Within r2SCAN meta-GGA, monoclinic yttrium oxyhydroxide is found to have an atomic volume of 11.0 Å³ per atom. Within r2SCAN meta-GGA, InPd₂Ac in Pnma is found to have a volumetric mass density of 9.84 g/cc, an atomization energy per atom of 4.35 eV atom⁻¹ and a density of states at the Fermi level of 0.507 per eV per atom. Within r2SCAN+rVV10, KAgPtCl6 in R3 is found to have a volumetric mass density of 4.34 g/cc and an atomization energy per atom of 3.09 eV atom⁻¹. Within r2SCAN meta-GGA, PtIr₂Hf(111) surface in P4/mmm is found to have a surface formation energy of 2.59 J/m^2. Cr₂BiLiO₈ in I4̄ was studied in r2SCAN+rVV10, where its volumetric mass density equals 5.25 g/cc, its energy above the convex hull of competing phases equals 11 meV atom⁻¹ and its atomization energy per atom equals 4.69 eV atom⁻¹. ZrPbBa₂O₆ in Fm3̄m was studied in r2SCAN meta-GGA, where its net spin moment equals 0.00 μB/atom. Within our DFT code (PBEsol), Si: silicon with 1 C, 1 N and 2 H added, and 1 Si removed, in charge state −1, structure 672ebb is found to have a net change in energy since the start of -1.59 eV. Within PET-MAD, on a structure that it relaxed and DFT didn't, ZnNi₄Tb(111) surface in F4̄3m is found to have a C adsorption energy from a machine-learned potential (structure relaxed with the same potential) of 1.71 eV, an O adsorption energy from a machine-learned potential (structure relaxed with the same potential) of -0.98 eV and a MLIP adsorption energy difference (C minus O) at MLIP-optimized geometries of 2.69 eV. CuI with 30% CuBr, doped with 10^16 cm⁻³ Na, grown at 350 °C with anion share 0.7 was studied in VASP (PBEsol with hybrid band edges), where its log₁₀(p/cm⁻³) equals 18.56, its acceptor ionization energy equals 0.176 eV and its common logarithm of the compensating charge per cubic centimetre equals 18.65. Within r2SCAN+rVV10, SnSrNa₆O₆ in R3 is found to have a volumetric mass density of 3.82 g/cc and an atomization energy per atom of 3.85 eV atom⁻¹. Within r2SCAN meta-GGA, Nb₂LiKO₄ in P3̄m1 is found to have an atomic volume of 11.0 Å³ per atom. Within r2SCAN meta-GGA, hexagonal lanthanum chloride in P6₃/m is found to have an atomic volume of 27.0 Å³ per atom. Within VASP (HSE06 single points, Freysoldt), three-coordinate oxygen vacancy neighboring tin in HfO₂ at a relative chemical potential Δμ(O) of −3 eV is found to have a first-electron thermal trap depth below the CBM of 2.33 eV, a lattice relaxation energy for the first electron of 1.72 eV, an effective U of -0.581 eV and an Eb of 0.390 eV. Within r2SCAN meta-GGA, potassium hexafluoroaluminate in Fm3̄m is found to have an enthalpy of formation of -3.42 eV atom⁻¹. Experiment gives K3AlF6 (I41/a) a formation enthalpy of -3358.1 kJ/mol. Within r2SCAN meta-GGA, Pd₂Lu₂Sm in R3 is found to have a volumetric mass density of 10.00 g/cc, an energy above the convex hull of competing phases of 18 meV atom⁻¹ and a density of states at the Fermi level of 0.83 per eV per atom. Cs2Pt3S4 in Fmmm was studied in r2SCAN+rVV10, where its atomic volume equals 26.2 Å³ per atom. Measurements on Cs2Pt3S4 (Fmmm) find a volume of 26.22 Å³/atom (diffraction).